Zr3Ga2 (P4/mbm), on the lattice of Nb3Ga2 / PBEsol / near-Fermi-level density of states (DOS, window half-width ≈ 0.2 eV) 0.924 states/eV per atom
BaPbTiSnO6 (P4/nmm) / SevenNet-l3i5+D3(BJ) (machine-learned potential) / formation energy from the elements -2.33 eV/atom
rock-salt VN / GFN1-xTB (tight binding) (remark: without LO-TO splitting) / ω_max(Γ) 350 1/cm
MnCdC2O6 (R-3, rhombohedral) / r2SCAN+rVV10 / net spin moment 0.50 μB/atom
MgCu2ZnO4 (P3m1, trigonal) / SevenNet-0 (machine-learned potential) / bulk elastic modulus 119 GPa
SnSi4Ge5 (I-4m2, tetragonal) / r2SCAN / average volume per atom 22.7 Å^3/atom
LaYAl2O6 (R32, rhombohedral), uniaxial strain ∥ [0001]: -1.2% / MACE-MPA-0 (machine-learned potential) / average volume per atom 10.7 Å^3/atom
W4S7Se (P3m1, trigonal), +1% isotropic strain within the (0001) plane / PBE+D3(BJ) / average volume per atom 18.0 Å^3/atom
CsPbBr2I (Amm2, orthorhombic) / PBE / electron band mass 0.31 mₑ
SiGe (P63mc, hexagonal), (11-20) biaxial strain, ε_∥ = -4.5%, ε_⊥ = 0 / PBEsol / mean NN distance 2.314 angstrom / shortest center-to-vertex distance in the Si coordination polyhedron 2.300 angstrom / largest Si–ligand distance in the first coordination shell 2.338 angstrom
chalcopyrite CuGaS2 (I-42d), started as Cc / PW91 (remark: doubtful: it includes the strain energy of another functional's geometry) / formation energy from the elements -0.60 eV/atom
AgIn (P-6m2, hexagonal), +4.5% isotropic strain within the (0001) plane / PBE (remark: doubtful) / total energy per atom referenced to zero strain 16.39 meV atom⁻¹
Cu2FeSnS4 (Fmm2, orthorhombic) / SevenNet-l3i5 (machine-learned potential) / average volume per atom 20.0 Å^3/atom; vs lab value: Cu2FeSnS4 (P-42m): volume 19.84 Å³/atom (diffraction)
Be12Pt (I4/mmm), +2.25% uniaxial strain along [001] / PBE (remark: without LO-TO splitting) / ω_max(Γ) 810 1/cm
MgZnGa4O8 (F-43m, cubic), +2.4% isotropic strain within the (110) plane / PBE / electron band mass 0.23 mₑ
TaTe2, sheet, on the lattice of PtTe2 / PBEsol / mean NN distance 2.835 angstrom / out-of-plane distance between the outermost atoms 3.349 angstrom / Ta-site bond length averaged over the 6 nearest neighbours 2.835 angstrom
Pt4S3Se3Te2 (Pm, monoclinic), uniaxial strain ∥ [010]: +0.8% / r2SCAN / near-Fermi-level density of states (DOS, window half-width ≈ 0.4 eV) 0.189 states/eV per atom
FeSe, sheet, -2% uniaxial strain along a shortest lattice vector / PBE (remark: doubtful) / lowest q = 0 optical phonon frequency ν_opt (minus sign if imaginary) 140.7 1/cm
Pr2NiTiO6 (Fm-3m, cubic) / PET-OMat-S (machine-learned potential) (remark: without LO-TO splitting) / ω_max(Γ) 804 1/cm
Ga2SiO5 (Pnnm), +1% biaxial strain in the (010) plane, other dimensions held / PBE / mean NN distance 1.753 angstrom / shortest center-to-vertex distance in the O coordination polyhedron 1.652 angstrom / largest O–ligand distance in the first coordination shell 1.917 angstrom
KFeSnO4 (Pnma, orthorhombic) / PBE+U / length of lattice vector a 9.083 angstrom / unit cell dimension b 6.030 angstrom / c lattice constant 10.50 angstrom
WRu2IrO8 (Imm2, orthorhombic), external pressure of 10 GPa / LDA / near-Fermi-level density of states (DOS, window half-width ≈ 0.4 eV) 0.410 states/eV per atom
SnGe2 (C2/m, monoclinic), +2% isotropic strain within the (001) plane / GFN1-xTB (tight binding) / total energy per atom referenced to zero strain 7.036 meV atom⁻¹ / average of the two in-plane principal stresses (tension taken as positive) 2.029 GPa
Cd2SSe (P-4m2, tetragonal) / r2SCAN+D3(BJ) / bulk elastic modulus 59 GPa
Pd2NiSi6 (I4/mmm, tetragonal) / LAK (remark: doubtful: it includes the strain energy of another functional's geometry) / formation energy from the elements -0.01 eV/atom
Sr2ZrRuO6 (P4/mbm), +2% uniaxial strain along [110], other dimensions held / optB88-vdW / calculated band-gap energy 0.00 eV
MnZn (Pm-3m, cubic) / PBEsol / near-Fermi-level density of states (DOS, window half-width ≈ 0.2 eV) 0.501 states/eV per atom / average v_F 3.121 10⁵ m/s / spin polarization near E_F -55.79 % / elastic stiffness constant C12 134.8 GPa / elastic stiffness constant C44 125.0 GPa / largest on-site spin moment 2.717 μB; vs lab value: Mn0.50Zn0.50 (alloy, β1, CsCl type, Pm-3m): ordered moment 3.4 μB (for Mn, canted, total Mn moment, neutron diffraction)
Al3GaSb2As2 (Cmm2, orthorhombic) / PBE / reciprocal of the direction-averaged inverse hole effective mass 0.174 mₑ
TiVO4 (P21/m, monoclinic), -4.5% isotropic strain within the (100) plane / r2SCAN / largest on-site spin moment 0.990 μB
Mn5Pt3Ni2 (P4/mmm) / PET-OMat-S (machine-learned potential) / bulk elastic modulus 147 GPa
PdPtSbPb (P3m1, trigonal) / PBEsol (remark: doubtful: it includes the strain energy of another functional's geometry) / formation energy from the elements -0.34 eV/atom
SrCaTi2O6 (P4/mmm, tetragonal) / PW91 / calculated minimum direct band gap 2.189 eV